HSE06 gives a neutral P-on-Al antisite (next to 2 As and 2 P) in Al5P4As [Cm] (30-atom cell) a calculated maximum bandgap in the neighbourhood of the Fermi energy of 1.294 eV and a calculated occupied-unoccupied gap of 0.452 eV.
GGA-PBE predicts that silicon-site aluminum in SnSiC$_{2}$ [R3m] (1 out of 7) has a calculated maximum bandgap in the neighbourhood of the Fermi energy of 1.110 eV and a calculated occupied-unoccupied gap of 0.000 eV.
PBE+D3(BJ) gives a neutral Al vacancy (site 2 of 3) in GaAl3N4 [P3m1] (32-atom cell) (remark: doubtful: the moment doesn't fit the electron count, so bands are partly filled on this k-mesh) a calculated maximum bandgap in the neighbourhood of the Fermi energy of 2.311 eV and a calculated occupied-unoccupied gap of 0.000 eV. In experiments on Al0.75Ga0.25N (alloy, wurtzite, P63mc), the band gap is 5.25 eV (film, 300 K, deep-UV photoluminescence).
HSE06 predicts that hafnium-site titanium in Hf$_{2}$N$_{2}$S [P-3m1] (1 out of 12) has a calculated maximum bandgap in the neighbourhood of the Fermi energy of 1.547 eV and a calculated occupied-unoccupied gap of 1.547 eV.
MS2 gives germanium-site aluminum in Sn$_{3}$Ge$_{2}$SiN$_{8}$ [Imm2] (1 out of 4) a calculated maximum bandgap in the neighbourhood of the Fermi energy of 1.332 eV and a calculated occupied-unoccupied gap of 0.000 eV.
optB88-vdW gives Ga$_{3}$Al$_{2}$As$_{5}$ [R3m] a calculated maximum bandgap in the neighbourhood of the Fermi energy of 0.503 eV and a calculated occupied-unoccupied gap of 0.503 eV. When Al0.40Ga0.60As (alloy, F-43m) is measured, the band gap is 1.92 eV (film, 296 K, band-edge photoluminescence peak energy, composition by AES).
AM05 predicts that AlInGa2O6 [R3] has a calculated maximum bandgap in the neighbourhood of the Fermi energy of 2.764 eV and a calculated occupied-unoccupied gap of 2.764 eV.
GGA-PBEsol gives silicon-site indium (site 3 of 5) in 15R-carborundum (1 out of 20) (remark: doubtful: the moment doesn't fit the electron count, so bands are partly filled on this k-mesh) a calculated maximum bandgap in the neighbourhood of the Fermi energy of 1.463 eV and a calculated occupied-unoccupied gap of 0.000 eV. Experiment gives undoped SiC (15R, R3m) a band gap of 3.0 eV (indirect).